DFT results

At the r2SCAN level, O₂₃Si₁₂ (P1, #1) shows a magnetic moment of 0.00 μB/atom.
At the PBEsol level, NaO₃Tc (Pm3̄m, #221) shows a formation energy of -1.68 eV/atom.
At the HSE06 level, AlInTe₃ (Cc, #9) shows a calculated band gap of 1.63 eV.
According to r2SCAN+rVV10, BrCuTe₄Zn₄ (Cm, #8) has a density of 5.60 g/cm³, an energy above competing phases of 57 meV/atom and a cohesive energy of 2.71 eV/atom.
At the r2SCAN, averaged at 300 K level, O₆TaYZr (Cc, #9) shows a mean hole mass of 1.79 mₑ.
At the r2SCAN level, CaH₆RbRh (F4̄3m, #216) shows a magnetic moment of 0.00 μB/atom.
According to r2SCAN, Hg₃Zn₄ (R3̄m, #166) has a formation energy of 0.07 eV/atom.
According to r2SCAN+D4, rhombohedral CdO₄U has a formation energy of -2.68 eV/atom.
At the r2SCAN+rVV10 level, CsGaSe2-mC16 (C2/c) shows a static dielectric constant of 7.6.
At the r2SCAN level, CdCsCuTe₂ (I4̄m2, #119) shows a magnetic moment of 0.00 μB/atom.
According to r2SCAN, Zr5Ge3C (P63/mcm) has a volume of 17.8 Å³/atom.
According to r2SCAN+rVV10, Ba₂GeP₂ (P2₁/c, #14) has a lowest optical vibration at Γ of 57 cm⁻¹ and a highest vibration at Γ, with the longitudinal shift of 392 cm⁻¹.
According to DD-r2SCANH with spin-orbit coupling, wurtzite OZn (P6₃mc, #186) has a calculated band gap of 3.32 eV. In the lab, OZn (P63mc) shows a band gap of 3.37 eV (wurtzite, bulk).
According to r2SCAN, LiO₈TbW₂ (P1, #1) has a shear modulus of 45.8 GPa and a Young's modulus of 118 GPa.
At the PBEsol level, As₂Cu₂F₆Ra₅ (R3̄m, #166) shows a density of 7.33 g/cm³.
At the r2SCAN level, SrRhIr (Imma) shows a formation energy of -0.31 eV/atom.
According to vdW-DF3-opt2, AsClHg₃S₄ (P6₃mc, #186) has a calculated band gap of 1.27 eV. As measured, it has an optical gap of 2.41 eV (taken as an indirect gap, at room temperature, from a Tauc plot of absorption, on a single crystal).
According to r2SCAN+rVV10, CaN2 (I4/mmm) has a volume of 12.7 Å³/atom.
According to r2SCAN, Li4Pd3Ag (P-6m2) has a resistivity at 300 K of 4.1 μΩ cm.
At the HSE06 with spin-orbit coupling level, GePtS (Pca2₁, #29) shows a calculated band gap of 1.39 eV.
According to r2SCAN, of the electrons alone, at long wavelengths, GeNaP (R3m, #160) has a refractive index of 3.003 and a birefringence of 0.699.
At the Boltzmann equation in PET-OMAD (on a structure that the potential relaxed and DFT didn't) level, GaSScSe₂ (Pmn2₁, #31) (temperature: 300) shows a free path beyond which half of the heat is carried at 300 K by the Boltzmann equation in a learned potential of 34.0 nm.
At the HSE06 level, Rb2CS3 (Fmm2) shows a calculated band gap of 2.48 eV.
According to HSE06+D3, CuS₂Sb (Pnma, #62) has a formation energy of -0.33 eV/atom. Experimentally, CuS2Sb (Pnma) has a formation enthalpy of -126.9 kJ/mol (powder, 298 K, EMF with a Cu+ solid electrolyte).